First-principles data

Crystal & Symmetry & System & Method & Remark & Result & lab value \\
\hline
orthorhombic Zr$_6$AlCrO$_2$ & No. 38 & - & HSE06 & - & calculated bandgap 0.00 eV & - \\
AgNiI4 & C2 & +4.5% shear strain between [010] and [100] & r2SCAN & doubtful: the gap is so narrow that the bands may be crossed or inverted & calculated bandgap 0.11 eV & - \\
hexagonal YbAu$_2$ & No. 191 & - & PET-OMat-S (machine-learned potential) & - & minimum optical phonon frequency ω$_{min}$ at the Γ point (imaginary modes negative) 48.47 1/cm & - \\
orthorhombic BaSiO$_3$ & No. 19 & -2.4% (100) biaxial strain & r2SCAN & - & volume 15.5 A^3/atom & - \\
trigonal CoPdNiSi$_6$ & No. 156 & - & WC & - & near-Fermi-level density of states (DOS, window half-width ≈ 0.2 eV) 0.209 states/eV per atom & - \\
orthorhombic Rh$_2$NiCuAl$_4$ & No. 38 & - & HSE06 & - & near-Fermi-level density of states (DOS, window half-width ≈ 0.2 eV) 0.265 states/eV per atom & - \\
monoclinic Al$_5$N$_3$As$_2$ & No. 5 & - & vdW-DF2 & - & average electron effective mass 0.33 m_0 & - \\
orthorhombic PdCrO$_4$ & No. 65 & ↑↑↓ & rMS-RPBEl & - & net magnetization 0.11 μB per atom & - \\
orthorhombic Mo$_2$RuNiSi$_2$ & No. 46 & - & PBEsol & - & ΔH$_f$ -0.11 eV/atom & - \\
rock-salt ZnS & - & - & PBEsol+D3(BJ) & - & near-Fermi-level density of states (DOS, window half-width ≈ 0.2 eV) 0.237 states/eV per atom; ⟨v$_F$⟩ 3.677 10⁵ m/s; energy relative to the P63mc phase 208.2 meV per atom & - \\
rhombohedral PtAl & No. 166 & - & OFR2 & - & calculated bandgap 0.00 eV & PtAl (P213): band gap = 0 eV (a metal, no gap) \\
tetragonal Cr$_3$Co$_4$Si & No. 139 & - & PET-OMat-S (machine-learned potential) & without LO-TO splitting & highest-frequency Γ mode without LO–TO splitting 347 1/cm & - \\
tetragonal Rh$_3$Ni$_3$Ag$_2$Al$_8$ & No. 123 & - & WC & doubtful: it includes the strain energy of another functional's geometry & ΔH$_f$ -0.61 eV/atom & - \\
tetragonal Ca$_2$CdPt$_4$Ge$_3$ & No. 115 & - & revTPSS & - & near-Fermi-level density of states (DOS, window half-width ≈ 0.2 eV) 0.544 states/eV per atom & - \\
orthorhombic Sc$_3$Ti$_3$Rh$_4$In$_6$ & No. 38 & using the Hf$_3$Sc$_3$Rh$_4$In$_6$ cell parameters & vdW-DF-C09 & - & near-Fermi-level density of states (DOS, window half-width ≈ 0.4 eV) 0.679 states/eV per atom & - \\
Pt & Fm-3m & - & rev-vdW-DF2 & - & calculated bandgap 0.00 eV & band gap = 0 eV (a metal, no gap) \\
Ir2Pd2CoNi3Si4 & Fmm2 & +1.5% shear strain between [010] and [100] & HSE06 & - & near-Fermi-level density of states (DOS, window half-width ≈ 0.4 eV) 0.318 states/eV per atom; energy relative to the unstrained structure 0.934 meV per atom; τ 1.650 GPa & - \\
monoclinic BaLaNiAsO$_6$ & No. 8 & - & PBEsol & - & mean As-site bond distance (CN = 6) 1.872 Å & - \\
monoclinic ordered Ge$_{1.25}$Si$_{1.75}$C & No. 6 & at 20 GPa & PET-OMAD-S (machine-learned potential) & - & volume 13.4 A^3/atom & - \\
ε-Fe & - & under +2.4% shear between [11$\bar{2}$0] and [1$\bar{1}$00] & LDA & - & near-Fermi-level density of states (DOS, window half-width ≈ 0.2 eV) 1.120 states/eV per atom; ⟨v$_F$⟩ 3.849 10⁵ m/s; energy relative to the unstrained structure 3.662 meV per atom; τ 5.505 GPa & - \\
cubic AuSnBi & No. 216 & - & rVV10 & - & longitudinal sound velocity v$_l$ (polycrystalline) 2.691 km/s; transverse acoustic velocity v$_T$ in polycrystalline form 0.987 km/s; elastic Debye temperature θ$_D$ 108.9 K & - \\
trigonal Sr$_2$CoZnO$_2$Se$_2$ & No. 156 & - & HSE06 & - & a-axis length 4.031 Å; unit-cell parameter c 11.79 Å; D$_{calc}$ 4.897 g/cm³; mean distance to the closest neighbouring atom 2.174 Å & - \\
orthorhombic Ca$_3$SnF$_2$ & No. 63 & - & SevenNet-l3i5 (machine-learned potential) & - & Voigt–Reuss–Hill shear modulus 18.55 GPa; Hill-averaged Young's modulus 48.74 GPa; VRH Poisson's ratio 0.314; longitudinal sound velocity v$_l$ (polycrystalline) 4.522 km/s; transverse acoustic velocity v$_T$ in polycrystalline form 2.357 km/s; elastic Debye temperature θ$_D$ 276.3 K & - \\
tetragonal La$_3$Fe$_2$O$_7$ & No. 139 & - & PBEsol & doubtful & volume 12.1 A^3/atom & - \\
cubic Sr$_2$Au$_6$Sn & No. 225 & - & PET-MAD-S 1.6 (machine-learned potential) & - & longitudinal sound velocity v$_l$ (polycrystalline) 2.672 km/s; transverse acoustic velocity v$_T$ in polycrystalline form 0.953 km/s; elastic Debye temperature θ$_D$ 111.9 K & - \\
cubic MgTaRuAu & No. 216 & - & HSE03 & - & calculated bandgap 0.00 eV & - \\
hexagonal NaScS$_2$ & No. 194 & - & PBEsol & - & volume 19.9 A^3/atom & - \\
orthorhombic ordered In$_{0.25}$Al$_{0.75}$Sb & No. 69 & - & r2SCAN & - & B$_0$ 64 GPa & - \\
monoclinic VTiSe$_3$Te & No. 8 & - & rev-vdW-DF2 & - & volume 22.1 A^3/atom & - \\
MnAgF6 (manganese silver fluoride) & R-3 & constrained to the ReAgF6 lattice & LDA & - & net magnetization 0.25 μB per atom & - \\
triclinic LiCd$_2$GaSe$_3$S & No. 1 & - & PBEsol & - & volume 24.8 A^3/atom & - \\
triclinic Hf$_2$ZrSnS$_8$ & No. 1 & ordered, space group Cm & rev-vdW-DF2 & - & volume 22.5 A^3/atom & - \\